Formula; Space group; System; Functional; Remark; Result; observed
ordered Sn0.125Ge0.125Si0.75; P-42m; -; PBE; -; "G_Hill 52.58 GPa; Hill Young's modulus EH 127.9 GPa; C11 129.2 GPa; C12 49.11 GPa; C13 48.30 GPa; C33 127.5 GPa"; -
SrNiOS; Pmmm; -; revPBE; doubtful; "degree of spin polarisation around EF -74.48 %; largest single-site spin moment (m_max) 0.861 Bohr magnetons"; -
Nb2ZrCN2; I4/mmm; on the lattice of Hf2ZrCN2; PBEsol; -; product of resistivity and electron mean free path along the c direction 23.69 10⁻¹⁶ Ω m²; -
Na3Cl2Br; P-6m2; -; revPBE+D3(BJ); -; cell volume per atom 24 Å3/atom; -
Nb3TiSe8; C2/m; -; PBE; -; Se-site bond length averaged over the 3 nearest neighbours 2.583 Å; -
WSSe; -; freestanding sheet; Stillinger-Weber (force field); without LO-TO splitting; highest-frequency Γ mode without LO–TO splitting 483 cm⁻¹; -
SnNbGe2; P-4m2; -; vdW-DF-cx; -; heat of formation 0.6 eV/atom; -
ordered BaZr0.5Hf0.5O3; Fm-3m; -; PBEsol; -; cell volume per atom 14 Å3/atom; -
NbN; Fm-3m; at 4.5 GPa; r²SCAN; -; cell volume per atom 11 Å3/atom; NbN (Fm-3m) at ambient pressure: volume = 10.47 Å³/atom (diffraction)
Mg6As3Bi; R-3m; +0.75% biaxial strain in the (0001) plane; PBEsol; -; cell volume per atom 25 Å3/atom; -
ordered GaSb0.25As0.75; P-43m; -; PBEsol+D3(BJ); doubtful: the gap is so narrow that the bands may be crossed or inverted; calculated bandgap energy 0.1 eV; GaSb0.25As0.75 (alloy, F-43m): band gap = 1.08 eV (film, 300 K, photoemission)
ZrTi7N8; C2/m; +1% biaxial strain in the (001) plane; PBEsol; -; "unit-cell parameter a 10.53 Å; cell parameter along the b axis 6.089 Å; c 5.175 Å; ρ 5.725 g/cc; mean nearest-neighbour distance 2.098 Å; smallest first-neighbour distance of zirconium 2.193 Å"; -
Ga2AlAs3; Imm2; +4.5% biaxial strain in the (001) plane, other dimensions held; GLLB-SC; -; effective mass of electrons 0.04 m_e; -
RuCoB2; P21/m; -; PBEsol; -; D(E) averaged from about 0.2 eV below to about 0.2 eV above EF 0.863 states/eV per atom; -
InSbSe2Te; R3m; -; SevenNet-l3i5+D3(BJ) (machine-learned potential); -; bulk modulus B 32 GPa; -
TiSi2O6; C2; +1% biaxial strain in the (100) plane, other dimensions held; PBEsol; -; "lowest zone-center optical phonon frequency (negative if imaginary) 71.07 cm⁻¹; average electronic part of the relative permittivity 2.854; orientationally averaged refractive index in the long-wavelength limit 1.689"; -
Sr2CuO2Br2; I4/mmm; +2.25% uniaxial strain along [001], other dimensions held; rev-vdW-DF2+U; -; calculated bandgap energy 0.0 eV; -
HfTaNbC3; P3m1; -; LDA; -; calculated bandgap energy 0.0 eV; -
MnBr2; -; sheet, +1% biaxial strain in its plane; r²SCAN; -; E_vac − E_CBM 3.9 eV; -
Cu2PbTiO4; I-4m2; at 20 GPa; r²SCAN; doubtful; D(E) averaged from about 0.2 eV below to about 0.2 eV above EF 0.213 states/eV per atom; -
quartz (SiO2); P3221; -; PET-MAD-S 1.6 (machine-learned potential); -; cell volume per atom 13 Å3/atom; volume = 13.03 Å³/atom (diffraction)
Fe2OTe; R-3m; -; MS2; not the ground state; "D(E) averaged from about 0.2 eV below to about 0.2 eV above EF 0.789 states/eV per atom; mean magnitude of the group velocity on the Fermi surface 2.972 10⁵ m/s; degree of spin polarisation around EF -52.60 %; largest single-site spin moment (m_max) 2.984 Bohr magnetons"; -
ScGe2SbTe5; P3m1; +0.75% biaxial strain in the (0001) plane; HSEsol; -; calculated bandgap energy 0.6 eV; -
HfO2; Pca21; +2% uniaxial strain along [100]; HSE06@PBE; -; calculated direct gap Eg,dir 6.507 eV; unstrained HfO2 (phase not stated): smallest direct gap = 5.9 eV